compound & symmetry & case & method & remark & result & experimental value \\
\hline
Ti3FeRh2 & P4/mmm & (110) surface, 8.2 Å thick film & HISS & - & mean density of states in a window of roughly ±0.2 eV centred on E_F 0.573 states/eV per atom & - \\
MnZn2N3 & Cmc2_1 & (100) surface, 14.1 Å thick film & HSE06 & not the ground state & magnetic moment 0.33 μ_B/atom & - \\
AgAu3O6 & P1 & - & PBEsol & - & direction-averaged hole mass m_h (harmonic mean) 2.226 m_0; alloy formation enthalpy from the Fdd2 parent compounds Ag2O3 and Au2O3 -10.09 meV atom⁻¹ & - \\
TiRh3 & Pm-3m & Fe substituting for Ti, 1 in 8 & r2SCAN & - & mean density of states in a window of roughly ±0.4 eV centred on E_F 0.850 states/eV per atom; spin polarization near the Fermi level 2.10 %; total spin magnetic moment of the cell 3.027 μB; maximum local spin moment 3.426 μB & - \\
CsVO3 & Pbcm & (010) surface, 18.2 Å thick film & HSEsol & - & theoretical smallest direct gap 4.463 eV & - \\
Sc2Ir3Rh3B4 & P2/m & Ru_Ir center (site 1 of 2), 1 out of 6 & PBEsol & - & mean density of states in a window of roughly ±0.4 eV centred on E_F 0.370 states/eV per atom; spin polarization near the Fermi level 6.11 %; maximum local spin moment 0.154 μB & - \\
ScSnF5 & C2/c & - & MS1 & - & theoretical largest energy gap near the Fermi level 4.120 eV; theoretical ε(lowest unoccupied) − ε(highest occupied) 4.120 eV & - \\
Co20Al3B6 & Fm-3m & - & HSE12s & - & maximum local spin moment 1.880 μB & ordered moment = 0.6 μB (for Co, thermomagnetic measurement) \\
rock-salt CaTe & Fm-3m & - & GAM & - & Voigt–Reuss–Hill shear modulus 21.25 GPa; Young's modulus (Voigt–Reuss–Hill average) 52.41 GPa; elastic stiffness coefficient c11 66.32 GPa; elastic stiffness coefficient c12 15.99 GPa; elastic stiffness coefficient c44 18.97 GPa; VRH Poisson's ratio 0.233 & - \\
Pd5AuIn2 & I4/mmm & neutral v_Pd center (next to 2 Au, 4 In and 6 Pd), relative to the pure elements, supercell of 32 atoms & r2SCAN & - & formation enthalpy 1.17 eV & - \\
CsAlH2 & Cmcm & - & optB88-vdW & - & theoretical bandgap energy 0.94 eV & - \\
InPS2Se2 & C2 & - & PBEsol & - & V/N 25.6 Å3/atom & - \\
Mn2FePtNi4Pd4 & P1 & - & PBEsol & - & magnetic moment 1.20 μ_B/atom & - \\
SrRh2O6 & P-31m & (11-20) surface, 7.8 Å thick film & HSE06 & doubtful: it includes the strain energy of another functional's geometry & surface energy per unit area 0.88 J/m^2 & - \\
thortveitite-type Sc2Ge2O7 & - & As_Sc center, 1 out of 6 & HSE06 & - & theoretical largest energy gap near the Fermi level 5.300 eV; theoretical ε(lowest unoccupied) − ε(highest occupied) 5.300 eV & - \\
La6SiP2Se3 & C2/m & - & r2SCAN & - & lattice constant a 18.93 Å; lattice parameter b 4.323 Å; c-axis lattice parameter 8.692 Å & - \\
SrMgZnAuGa2 & C2/m & - & r2SCAN & - & enthalpy of formation -0.50 eV per atom & - \\
NbMoSi & Pnma & (001) surface, 12.0 Å thick film & SCAN+rVV10 & - & mean density of states in a window of roughly ±0.2 eV centred on E_F 0.743 states/eV per atom & - \\
Ga2AlB5N8 & Pm & neutral Li_i center, supercell of 32 atoms & PBEsol & - & total spin magnetic moment of the cell 1 μB; maximum local spin moment 0.064 μB & - \\
In2Al4P5Sb & P3m1 & - & BLYP & - & theoretical largest energy gap near the Fermi level 0.613 eV; theoretical ε(lowest unoccupied) − ε(highest occupied) 0.613 eV & - \\
MgSnBi2 & I-42d & (110) surface, 11.9 Å thick film & PBEsol+D3(BJ) & doubtful: the gap is so narrow that the bands may be crossed or inverted & theoretical bandgap energy 0.14 eV & - \\
MgCu5 & C2/m & - & r²SCAN+rVV10 & - & V/N 12.3 Å3/atom & - \\
Cd3Hg2Te5 & Cm & Sb_Te center (site 2 of 5), 1 out of 15 & r2SCAN & - & lattice constant a 15.39 Å; lattice parameter b 4.645 Å; c-axis lattice parameter 11.34 Å; avg. dopant–NN distance (4 neighbors) 2.747 Å; relative variation of the volume per atom -0.378 % & - \\
VFe5S8 & Pm & - & r2SCAN & - & density ρ 4.488 g/cm3; mean NN distance 2.198 Å; lattice constant a 8.714 Å; lattice parameter b 3.218 Å; c-axis lattice parameter 8.795 Å; lattice angle β of the conventional cell 118.4 degrees & - \\